At the HSE level, ordered ZrNiGe0.75Si0.25 in P-43m, No. 215 shows a computed minimum direct energy gap of 0.88 eV and a computed band gap including spin-orbit coupling of 0.87 eV.

According to HSE, NbZn4Li3Se4S4 in P-4, No. 81 has a computed minimum direct energy gap of 2.20 eV.

At the r2SCANh level, Ca8In2O11 in Cmcm shows a computed minimum direct energy gap of 4.14 eV, a volumetric mass density of 4.30 g/cm³ and an E_hull (compound itself excluded from the hull) of 32 meV per atom.

According to HSE, LiBa2AgTe2F2 in P-4m2 has a computed minimum direct energy gap of 2.91 eV, a computed band gap including spin-orbit coupling of 2.66 eV, a volumetric mass density of 5.67 g/cm³ and an E_hull (compound itself excluded from the hull) of 21 meV per atom.

According to HSE, SrUO4 in Cmmm has a computed minimum direct energy gap of 3.92 eV.

At the HSE level, Y2C3N6 in R-3c, No. 167 shows a computed minimum direct energy gap of 5.31 eV and a computed band gap including spin-orbit coupling of 5.22 eV.

According to GGA-PBEsol, Mg2InTaO6 in R3 has a computed minimum direct energy gap of 3.94 eV.

At the HSE level, CoScO3 in Ibca shows a computed minimum direct energy gap of 2.67 eV.

At the HSE level, Li4CdGe2TeS6 in Cc shows a computed minimum direct energy gap of 3.44 eV and a computed band gap including spin-orbit coupling of 3.29 eV.

According to HSE, Ga4In2O9 in P6_3/mcm, No. 193 has a computed minimum direct energy gap of 3.50 eV and a computed band gap including spin-orbit coupling of 3.37 eV.

At the HSE level, Ca2C3H3IBr3 in P-3, No. 147 shows a computed minimum direct energy gap of 2.92 eV and a computed band gap including spin-orbit coupling of 2.92 eV.

At the HSE level, CaAl2Si2-type BaMg2As2 in P-3m1 shows a computed minimum direct energy gap of 2.16 eV and a computed band gap including spin-orbit coupling of 1.57 eV.

At the HSE level, Li16Ca8Si7O32 in I-42m, No. 121 shows a computed minimum direct energy gap of 5.26 eV, a volumetric mass density of 2.86 g/cm³ and an E_hull (compound itself excluded from the hull) of 72 meV per atom.

At the r²SCAN level, Re2Mo3Ba3Rb2O20 in I-4, No. 82 shows a computed minimum direct energy gap of 3.72 eV.

According to r2SCAN+U, FeMn2KO6 in C2/m, No. 12 has a computed minimum direct energy gap of 2.73 eV.

At the HSE level, Bi3SbTe6 in R-3m, No. 166 shows a computed minimum direct energy gap of 0.71 eV.

According to HSE, ZnCo2S4 in Fd-3m has a computed minimum direct energy gap of 2.49 eV.

At the HSE level, GaMnO3 in P2_1, No. 4 shows a computed minimum direct energy gap of 2.65 eV, a volumetric mass density of 5.47 g/cm³ and an E_hull (compound itself excluded from the hull) of 36 meV per atom.

According to HSE, Al2RbCs2AsSe3 in P2_1/m, No. 11 has a computed minimum direct energy gap of 2.55 eV and a computed band gap including spin-orbit coupling of 2.51 eV.

At the r2SCANh level, AlZnPS in R3m, No. 160 shows a computed minimum direct energy gap of 3.19 eV, a volumetric mass density of 3.22 g/cm³ and an E_hull (compound itself excluded from the hull) of -7 meV per atom.

At the HSE level, ReVCo2Cs4N7 in P-1, No. 2 shows a computed minimum direct energy gap of 1.70 eV.

At the HSE level, LaOS in Cmce, No. 64 shows a computed minimum direct energy gap of 3.07 eV and a computed band gap including spin-orbit coupling of 2.50 eV. Experimentally, it has an optical gap of 2.56 eV (the onset of absorption within the sulphur pairs, at an unstated temperature, by diffuse reflectance, on a powder).

According to HSE, HfTiO4 in P2/c has a computed minimum direct energy gap of 4.98 eV and a computed band gap including spin-orbit coupling of 4.93 eV. As measured, HfTiO4 (orthorhombic, Pbcn) has an optical gap of 3.42 eV (film, as deposited, indirect allowed transition, XPS Hf:Ti 0.48:0.52, optical absorption).

According to HSE, AlZn8Mg7OF31 in Cm, No. 8 has a computed minimum direct energy gap of 5.47 eV.